Q: What does r²SCAN+rVV10 give for Pb₂AlTaO₆ (R3̄)?
A: The computed VBM–CBM gap is 2.9 eV.

Q: What does r2SCAN give for ZrZnPbAl (Pmmm)?
A: The computed VBM–CBM gap is 0.0 eV.

Q: What does r²SCAN0 give for monoclinic Ga₂S₃?
A: The computed VBM–CBM gap is 4.0 eV.
Measurements on it find a band gap of 3.05 eV (monoclinic, single crystal, 300 K, thermoreflectance).

Q: What does revM11 give for Rb₂In₂As₂O (C2/m)?
A: The computed VBM–CBM gap is 5.6 eV.

Q: What does WC give for NbB₂ (P6/mmm) (at the lattice parameters of CrB₂)?
A: The computed VBM–CBM gap is 0.0 eV.
In experiments on unstrained NbB2 (AlB2 type, P6/mmm), the band gap is 0 eV (a metal, no gap).

Task: estimate the r2SCAN result for Zr2CoNi (Amm2) (-3% uniaxial strain along [001]).
Answer: computed VBM–CBM gap 0.0 eV

Q: What does LDA give for Zr₄C₂SO (R3̄m)?
A: The computed VBM–CBM gap is 0.0 eV.

Q: What does BEEF-vdW give for Nb₄Zn (Fmmm) (at the lattice parameters of Nb₄Au)?
A: The computed VBM–CBM gap is 0.0 eV.

Task: estimate the HSE06 result for LaZnNb₂O₇Cl (P4/mmm).
Answer: computed VBM–CBM gap 3.0 eV

Q: What does TASK give for Zr₂SSe₃ (P1̄)?
A: The computed VBM–CBM gap is 1.1 eV.

Q: What does WC give for Ag₂LiSbS₄ (I4̄2m)?
A: The computed VBM–CBM gap is 0.4 eV.

Q: What does HSE06 give for BaCaSnBiO₆ (F4̄3m) (pressurized to 6 GPa)?
A: The computed VBM–CBM gap is 0.0 eV.